Li4TlY3O8 [P-4m2] by r2SCAN => density 5.25 g/cm³, energy above competing phases 41 meV/atom, cohesive energy 5.38 eV/atom
Li2BaSnSe4 [I-42m] by PBE => computed least direct gap 1.60 eV; vs measured: band gap = 2.18 eV (powder)
LiYMo3O8 [P3m1] by r²SCAN+U => formation energy -2.4 eV per atom
EuZrS3 [Pnma] by r2SCAN => shear modulus 39 GPa, Young's modulus 100 GPa